| formula | space group | system | observed | method | result |
|---|---|---|---|---|---|
| NaVN2 | R-3m | - | - | r2SCAN+rVV10 | formation energy -0.80 eV per atom |
| LaCuGe2 | Cmcm | - | - | r2SCAN meta-GGA | volume 20.1 Å³ per atom |
| Rb3NbTe4 | Cmc21 | - | - | r2SCAN, of the electrons alone, at long wavelengths | birefringence 0.079; refractive index 2.207 |
| ZrICl | R3m | - | - | HSE06+D3 | volume 24.3 Å³ per atom |
| SrGa2Se4 | Cccm | - | - | HSE06 hybrid DFT | calculated band gap 2.81 eV |
| InSiHSe4 | P2 | element: Se | - | r2SCAN meta-GGA | mean screening shift of Se 3d5/2 0.72 eV |
| ZnMoO2Br4 | C2 | - | - | r2SCAN+D4 | density 4.24 g/cm³; energy above competing phases 3 meV/atom |
| ScAl3C3 | P63/mmc | - | - | r2SCAN meta-GGA | net magnetic moment 0.00 μB per atom |
| K2Dy3O(BO3)3 | Cm | temperature: 300 | - | PET-OMat, anharmonic (SCPH), on a structure that the potential relaxed and DFT didn't | anharmonicity σ, without zero-point motion, at 300 K by SCPH in a learned potential 0.22 |
| defect chalcopyrite cadmium indium telluride | - | - | - | HSE06 with spin-orbit coupling | excess of the least direct gap over the band gap by HSE06 with spin-orbit coupling 0.00 eV; narrowing of HSE06's band gap by spin-orbit coupling 0.32 eV |
| TeF4 (tellurium tetrafluoride) | P212121 | - | - | r2SCAN meta-GGA | highest vibration at Γ, without the longitudinal shift 673 cm⁻¹; strongest Raman line between 120 and 400 cm⁻¹ 202 cm⁻¹; scattering efficiency of the strongest Raman line between 120 and 400 cm⁻¹ 19.6 10⁻⁹ per cm and steradian; scattering efficiency of all the Raman lines between 120 and 400 cm⁻¹, longitudinal ones aside 80.4 10⁻⁹ per cm and steradian; share of the strongest Raman line between 120 and 400 cm⁻¹ in the spectrum's area 3 % |
| LiPd | R-3m | - | - | r2SCAN meta-GGA | phonon-limited resistivity at 300 K along the best direction 2.30 μΩ cm; ratio of the highest to the lowest resistivity by direction 4.45; phonon-limited resistivity at 77 K by Ziman's formula in r2SCAN 0.49 μΩ cm; rise of the phonon-limited resistivity with temperature at 300 K in r2SCAN 0.37 % per K; Drude lifetime of the electrons at 300 K in r2SCAN 40.7 fs; plasma energy in r2SCAN 6.22 eV |
| NaPt3B2 | P6/mmm | - | - | r2SCAN meta-GGA | formation energy -0.37 eV per atom |
| Na2S2O5 | P21/m | - | - | r2SCAN meta-GGA | density 2.54 g/cm³; energy above competing phases 116 meV/atom; cohesive energy 4.09 eV/atom |
| LaFe6Co6B6 | R-3m | - | - | r2SCAN meta-GGA | largest atomic moment 2.63 μB; magnetisation 1.12 T; size of the spin polarisation at Fermi level 26 %; lead of parallel spins over the best other order 26 meV per magnetic atom |
| Cd2OBr2 | I-4m2 | - | - | r2SCAN meta-GGA | volume 26.3 Å³ per atom |
| 6H hexagonal perovskite rubidium magnesium chloride | - | - | volume = 25.54 Å³/atom (diffraction) | r2SCAN+rVV10 | volume 25.0 Å³ per atom |
| TiPd3 | P63/mmc | - | - | r2SCAN meta-GGA | formation energy -0.64 eV per atom |
| KRu2As2 | I4/mmm | - | - | PBEsol with the coupling to phonons | Sommerfeld coefficient γ 7.29 mJ/(mol K²) |
| CrCl3 (chromium(III) chloride) | P63/mcm | - | CrCl3 (rhombohedral low-temperature phase, R-3): saturation moment per atom = 0.75 μB (in a saturating field, 2 K, magnetization) | r2SCAN+rVV10 | net magnetic moment 0.00 μB per atom |
| InC2N3 | Pm | - | - | optB86b-vdW | volume 16.6 Å³ per atom |
| NaInAl2Te4 | I422 | - | - | r2SCAN+rVV10 | formation energy -0.63 eV per atom |
| cubic bismuth trifluoride | - | - | - | r2SCAN meta-GGA | net magnetic moment 0.00 μB per atom |
| PbSiTeO6 | P312 | - | - | r2SCAN meta-GGA | net magnetic moment 0.00 μB per atom |